First-principles data

Formula; Symmetry; Case; Theory; Result; experiment
ScAlBN₃; #164; -; DFT-r2SCAN; calculated lowest direct bandgap 1.449 eV; -
Sc₃InN₄; #12; -1% (001) biaxial strain; DFT-PBE; "cell length a 10.57 Å; b-axis lattice constant 3.207 Å; cell parameter along the c axis 5.623 Å; density ρ 5.398 g cm⁻³; average nearest-neighbor distance 2.234 Å; shortest bond length from N to its first coordination sphere 2.214 Å"; -
Pd₂GeSi; #99; [110], [001] shear strain component = +0.75%; revTPSS; "average DOS within approximately ±0.2 eV of the Fermi level 0.251 states/eV per atom; mean carrier speed at the Fermi energy 7.255 10⁵ m/s"; -
Cr₂AlVSe₆; #146; cell parameters taken from Cr₂AlNbSe₆; rSCAN; calculated energy gap 0.00 eV; -
BaPbTi₂O₆; #38; -; DFT-r2SCAN; "density ρ 6.970 g cm⁻³; average nearest-neighbor distance 2.033 Å; cell length a 7.879 Å; b-axis lattice constant 5.663 Å; cell parameter along the c axis 5.727 Å; ⟨d_NN⟩ (Ti site, 6-fold coordination) 2.007 Å"; -
Ge₂Si₅C₅; #156; pressurized to 0.5 GPa; r²SCAN+rVV10; cell volume per atom 12.4 Å³ per atom; -
rock-salt InN; Fm-3m; on the lattice of HfN; DFT-PBEsol; K_0 286 GPa; unstrained InN (Fm-3m): bulk modulus = 170 GPa
Mg₂TiSiO₆; #146; -; DFT-PBEsol; calculated energy gap 3.45 eV; -
Hg₂SSe; #156; -; Stillinger-Weber (force field); cell volume per atom 26.6 Å³ per atom; -
Cu₃GeO₄; #8; -; rev-vdW-DF2; average DOS within approximately ±0.2 eV of the Fermi level 0.532 states/eV per atom; -
In3GaP2As2; Cm; -2% biaxial strain in the (001) plane; PET-MAD-S 1.6 (machine-learned potential); cell volume per atom 25.1 Å³ per atom; -
FeCoNi; #156; +1.5% (0001) biaxial strain; MEAM (force field); cell volume per atom 11.5 Å³ per atom; -
MoSSe; #156; -0.75% (0001) biaxial strain; PBE+D3(BJ); cell volume per atom 18.2 Å³ per atom; -
Hf₄ZrN₅; #71; +1% (001) biaxial strain; DFT-PBEsol; "average DOS within approximately ±0.2 eV of the Fermi level 0.287 states/eV per atom; energy relative to the unstrained structure 3.528 meV/atom; average in-plane normal stress (+ tensile, − compressive) 5.157 GPa"; -
TiO₂; #136; cell parameters taken from SnO₂; GW (G0W0@PBE); calculated lowest direct bandgap 2.702 eV; unstrained TiO2 (rutile, P42/mnm): smallest direct gap = 3.2 eV
In₂GaAlO₆; #8; uniaxial strain ε = -1% along [010]; DFT-PBEsol; "longest In–neighbour distance in the first coordination sphere 2.313 Å; strain averaged over the two transverse directions 0.269 %"; -